Within GGA-PBEsol, AlIn3P4 (P-43m) (on the lattice of AlIn3As4) is found to have an effective mass of electrons of 0.03 m_0.
Within GGA-PBEsol, wurtzite ZnS (P63mc) (-0.75% biaxial strain in the (10-10) plane) is found to have an effective mass of electrons of 0.17 m_0. Experimentally, unstrained ZnS (P63mc) has an electron mass of 0.28 m_e (experimental value quoted from Madelung's 1992 compilation).
Ti3SrBa2O9 (Cmmm) (under 5 GPa pressure) was studied in PW91, where its effective mass of electrons equals 0.56 m_0.
Within r²SCAN, ordered Mg0.5Zn0.5Se (Cm) is found to have an effective mass of electrons of 0.18 m_0.
Mg3GeO4 (Cm) was studied in rev-vdW-DF2, where its effective mass of electrons equals 0.46 m_0.
Within GGA-PBEsol, 3C-SiC (F-43m) is found to have an effective mass of electrons of 0.29 m_0. In experiments on it, the electron mass is 0.31 m_e (zincblende).
Within WC, Cu3KO2 (R-3m) is found to have an effective mass of electrons of 1.37 m_0.
alpha-MgH2 (P42/mnm) was studied in GGA-PBE, where its effective mass of electrons equals 0.48 m_0.
Within PBEsol+D3(BJ), caesium sulfide (P4_2/mnm) is found to have an effective mass of electrons of 0.39 m_0.
Within r2SCAN+D3(BJ), ordered Ge0.75Si0.25O2 (R-3) (-1.2% isotropic strain within the (0001) plane) is found to have an effective mass of electrons of 0.25 m_0.
Within LDA, GaSc5AlN7 (Cm) is found to have an effective mass of electrons of 0.30 m_0.
SnHfSi2O8 (I-4m2) (-1% uniaxial deformation along [001]) was studied in GGA-PBEsol, where its effective mass of electrons equals 0.42 m_0.
Sn5Ge3O8 (Cm) was studied in r2SCAN+rVV10 (remark: doubtful: the cell's symmetry or starting geometry may have kept it from a lower structure), where its effective mass of electrons equals 0.39 m_0.
Within rev-vdW-DF2, CsScCl4 (P42/nmc) (+1% biaxial strain in the (001) plane) (remark: doubtful) is found to have an effective mass of electrons of 3.85 m_0.
Within vdW-DF-cx, SnCdNa2Te4 (I-42m) (remark: doubtful: the gap is so narrow that the bands may be inverted) is found to have an effective mass of electrons of 0.21 m_0.
Within BLYP, ordered SrHf0.5Zr0.5O3 (I4/m) is found to have an effective mass of electrons of 0.69 m_0.
Within GFN1-xTB (tight binding), GeSi2N4 (Cc) (-2% isotropic strain within the (001) plane) is found to have an effective mass of electrons of 0.72 m_0.
Within PW91, Al2YLaO6 (Fm-3m) is found to have an effective mass of electrons of 0.51 m_0.
Within GGA-PBE, LiSbSe2 (P3m1) (remark: doubtful) is found to have an effective mass of electrons of 0.10 m_0.
Within LDA, CdI2-type magnesium iodide (P-3m1) (-1.2% isotropic strain within the (0001) plane) is found to have an effective mass of electrons of 0.44 m_0.
ordered Sn0.1Si0.4Ge0.5 (Cm) (-1% uniaxial deformation along [001]) was studied in GGA-PBEsol (remark: doubtful: the gap is so narrow that the bands may be inverted), where its effective mass of electrons equals 0.22 m_0.
GeSi5 (Pmma) was studied in r²SCAN (remark: doubtful), where its effective mass of electrons equals 0.26 m_0.
AgAlSeS (I212121) was studied in LAK, where its effective mass of electrons equals 0.23 m_0.
KH2PO3S (Cm) (-0.5% isotropic strain within the (010) plane) was studied in GGA-PBEsol, where its effective mass of electrons equals 0.45 m_0.